DFT results

| formula | symmetry | method | result | measured |
|---|---|---|---|---|
| silver dicyanamide | Pnma | r²SCAN | volume per atom 15 Å^3/atom | volume = 14.53 Å³/atom (diffraction) |
| Zr₂Rh₂GaAl | P6̄m2 | WC | DOS within ~0.2 eV of E_F 0.632 states/eV per atom | - |